## monoclinic MnBSi (#11), (0 1 0) surface, t_film = 4.3 Å
PBEsol results
magnetic moment: 0.44 μ_B/atom

## NiFe (I41/amd)
HSE06 results
magnetic moment: 1.99 μ_B/atom
measured: Fe0.5Ni0.5 (alloy, Fm-3m): saturation moment per atom 1.65 μB (magnetisation)

## VO2 (P-1), (100) surface, 4.6 Å film
HSEsol results
magnetic moment: 0.33 μ_B/atom

## rhombohedral La2CoCuO6 (#148), (11-20) surface, t_film = 5.5 Å
PBEsol results
magnetic moment: 0.27 μ_B/atom

## tetragonal MnNiCu2 (#119)
PBEsol results
magnetic moment: 0.99 μ_B/atom

## Fe2Pd3Au (P4/mmm), (110) surface, 5.8 Å film
PBEsol results
magnetic moment: 1.22 μ_B/atom

## tetragonal CoNi5 (#123), (1 0 1) surface, t_film = 11.9 Å
PBEsol results
magnetic moment: 0.84 μ_B/atom

## tetragonal MnFe2Co3 (#123)
PBEsol results
magnetic moment: 2.26 μ_B/atom

## CeAgAs2 (P4/nmm)
LDA results
magnetic moment: 0.06 μ_B/atom
measured: CeAgAs2 (orthorhombic ordered variant of HfCuSi2 type, Pbcm): saturation moment per atom 0.3 μB (single crystal, in a saturating field, 2 K, isothermal magnetisation)

## Fe7Ni3, (100) surface slab, ~13 Å thick ({110} of the parent cubic lattice)
BLYP results
magnetic moment: 1.97 μ_B/atom

## tetragonal MnRh2Al3 (#123), (1 0 1) surface, t_film = 11.2 Å
HSE06 results
magnetic moment: 0.53 μ_B/atom

## tetragonal ReCr2O6 (#136), (1 0 0) surface, t_film = 6.7 Å
PBEsol results
magnetic moment: 0.65 μ_B/atom

## monoclinic Rb2IrO2F4 (#12), (1 1 0) surface, t_film = 20.7 Å
PBEsol results
magnetic moment: 0.11 μ_B/atom

## Ir2CoPt (R3m), (11-20) surface, 4.0 Å film
r2SCAN results
magnetic moment: 0.59 μ_B/atom

## triclinic TiVWFe5Co4 (#1)
r2SCAN results
remark: doubtful
magnetic moment: 0.89 μ_B/atom

## tetragonal TiMnRh2 (#123), (1 1 0) surface, t_film = 6.5 Å
r2SCAN results
magnetic moment: 1.03 μ_B/atom

## Cu2MoBr6 (R-3)
rVV10 results
magnetic moment: 0.22 μ_B/atom

## rhombohedral KTmS2 (#166)
r2SCAN results
magnetic moment: 0.50 μ_B/atom

## monoclinic Co2PtNi3Al6 (#10), (1 0 0) surface, t_film = 6.1 Å
AM05 results
magnetic moment: 0.00 μ_B/atom

## orthorhombic VTe5 (#63), atomically thin sheet, number of layers: 2
rVV10 results
magnetic moment: 0.16 μ_B/atom

## O3-CoO2, atomically thin sheet, number of layers: 4
HSE06+D3(BJ) results
magnetic moment: 0.33 μ_B/atom

## monoclinic Sn2MnTe4 (#12)
HSE12 results
magnetic moment: 0.58 μ_B/atom

## WFe3 (Pm-3m)
LDA (VWN) results
magnetic moment: 0.30 μ_B/atom

## tetragonal CoNiCu (#129), (1 0 0) surface, t_film = 6.2 Å
PBEsol results
magnetic moment: 0.79 μ_B/atom

## tetragonal Ni2AuCu (#119), (1 0 0) surface, t_film = 3.7 Å
r2SCAN results
remark: doubtful
magnetic moment: 0.39 μ_B/atom

## tetragonal VPd5Au2 (#139), (1 0 0) surface, t_film = 5.9 Å
PBEsol results
magnetic moment: 0.12 μ_B/atom

## CmCl3 (P63/m), (0001) surface, 6.2 Å film
PBEsol+U results
magnetic moment: 1.75 μ_B/atom

## tetragonal Ti5Zn4Al (#123), (1 1 0) surface, t_film = 4.0 Å
r2SCAN results
magnetic moment: 0.57 μ_B/atom

## cubic Cs2NaCrF6 (#225), (1 1 0) surface, t_film = 9.2 Å
HSEsol results
magnetic moment: 0.30 μ_B/atom

## orthorhombic CrPdAs (#62)
r2SCAN+SOC results
magnetic moment: 1.06 μ_B/atom

## cubic IrCoGe2 (#225), (1 1 0) surface, t_film = 4.2 Å
HSE06 results
magnetic moment: 0.50 μ_B/atom

## Co2PtPd (P4/nmm), (100) surface, 6.6 Å film
r2SCAN results
magnetic moment: 1.23 μ_B/atom